Calculated properties

compound, space group, system, theory, remark, result, lab value
zeolitic SiO₂ (IZA code STF) under 8 bar at 336 K, -, "20% Xe in Kr, emptied to 0.02 bar", our DFT code (PBE-D4), -, swing capacity 1.09 mmol/g, -
"WS₂ containing 10^20.1 Nb atoms/cm³, grown at 1100 °C and anion richness 0.8 (0 = anion-poor, 1 = anion-rich)", -, -, VASP (PBEsol with hybrid band edges), "in holes, at the solubility limit", log₁₀ of the upper limit on doping in cm⁻³ 20.50, -
MoS₂ doped with phosphorus (10^19.2 cm⁻³) and oxygen (10^16.6 cm⁻³) and annealed at 600 °C following growth at 1100 °C in 10^−4 bar of hydrogen with anion share 0.55, -, -, our DFT code (r2SCAN), "hydrogen from H2 or its compound with the anion, whichever gives it the lower chemical potential; in holes, at the solubility limit", log₁₀ of the upper limit on doping in cm⁻³ 18.80, -
Sr₂TeI₂, "P-3m1, #164", -, rev-vdW-DF2, -, magnetic moment per atom 0.00 Bohr magnetons per atom, -
TON-SiGeO₄ (12 –CF₂– linkers), -, -, our DFT code (PBE-D3), -, ε_s 4.40; H₂O binding energy 20.8 kJ/mol; density 2.74 g/cc, -
NiGdAs, "P-6m2, #187", -, r²SCAN, -, magnetic moment per atom 2.42 Bohr magnetons per atom, -
Mg₂AlO₅B, "Pbam, #55", -, HSE, -, calculated band-gap energy 7.27 eV, -
KH₃F₄, "R3, #146", -, r²SCAN, -, density 1.82 g/cc; ΔE vs. competing phases 33 meV atom⁻¹; cohesive energy E_c 3.47 eV per atom, -
CaRuSiH, P4/nmm, -, r2SCAN+rVV10, -, ΔE_f -0.63 eV per atom, -
ordered Mg₀.₂₅Zn₀.₇₅Te, "Pnma, #62", -, HSE, -, "calculated smallest direct band-gap energy E_g,dir 2.44 eV", "Mg0.25Zn0.75Te (alloy, F-43m): band gap 2.4 eV (UV-vis-NIR transmittance)"
PbCdPd₂, "Fm-3m, #225", -, r²SCAN, -, ΔE_f -0.31 eV per atom, -
ordered Cs₀.₅Rb₀.₅LiO, "C2/m, #12", -, HSE, -, "calculated smallest direct band-gap energy E_g,dir 3.77 eV", -
Co₃Gd₂P₄, "P-4m2, #115", -, r²SCAN, -, ΔE_f -1.02 eV per atom, -
"Ge, doped with 10^20 cm⁻³ Al, grown at 900 °C with 10^−1 bar of hydrogen, annealed at 300 °C", -, -, our DFT code (r2SCAN), -, log₁₀ of the free-hole density n_h in cm⁻³ 20.00; thermal ionisation energy of the acceptor 0.00709 eV; supersaturation of the dopant -0.599 eV, -
TlCo₂Lu, "Pmma, #51", -, r²SCAN, -, ΔE_f -0.14 eV per atom, -
TiCa₂O₄, "P2₁/c, #14", -, "the study of doping limits (r2SCAN, against HSE06's band edges)", -, p-type dopability limit above the valence band edge 1.46 eV; n-type doping limit (E_CBM − E_F) -0.95 eV, -
Pd₃K₂As(01-12), "R-3m, #166", -, r²SCAN, -, vacuum work function 2.71 eV, -
Zn4P6N12S, I-43m, (100) surface, r²SCAN, -, IP 5.52 eV, -
tetragonal barium yttrium tantalate, -, -, r²SCAN, -, calculated band-gap energy 4.09 eV, "Ba2YTaO6 (Fm-3m): band gap 4.6 eV (powder, diffuse reflectance)"
LuLaTe₃, "Cmcm, #63", -, GGA-PBE, -, ΔE_f -1.46 eV per atom, -
Rh2IrPd, R-3m, -, r²SCAN, -, ΔE_f 0.02 eV per atom, -
Al₃LaGe(0 0 1), "P4/mmm, #123", -, GGA-PBE, -, surface energy 0.67 J/m², -
LaKSiSe₄, "P2₁, #4", -, r2SCAN+rVV10, -, ΔE_f -1.50 eV per atom, -
AgS, "Fm-3m, #225", -, r²SCAN, -, magnetic moment per atom 0.00 Bohr magnetons per atom, -
zinc polonide(1 1 0), "F-43m, #216", -, r2SCAN+rVV10, -, surface energy 0.36 J/m², -
BaYGa4, P6/mmm, -, GGA-PBE, -, atomic volume 24.9 Å³/atom, -
Zr2Ti5N8, C2/m, interstitial He, r²SCAN, -, binding energy E_b of one inserted He atom -0.89 eV; relaxation volume Ω_rel of an interstitial helium atom 1.8 Å³; change in the cell's net magnetic moment due to a single helium interstitial 0.00 Bohr magnetons, -
VNbC₂, "R-3m, #166", -, r²SCAN, -, atomic volume 10.1 Å³/atom, -
"As, H and P on +0.7%-strained Si(111) at one-third monolayer each", -, -, HSE, -, IP 5.48 eV; surface electron affinity 4.40 eV, -
LaBN₂, "R-3c, #167", -, HSE, -, "calculated smallest direct band-gap energy E_g,dir 3.09 eV", -
aluminium nitride, "F-43m, #216", -, r2SCAN+rVV10, -, atomic volume 10.4 Å³/atom, AlN (P63mc): volume 10.43 Å³/atom (diffraction)
Au/Rh/Ir(111) at +2% strain, -, -, our DFT code (PBE), -, center of the d band -3.58 eV; lowest ΔE for place exchange with the second layer 1.24 eV; deviation of OH above the scaling line 0.18 eV; overpotential for O₂ reduction 0.885 V, -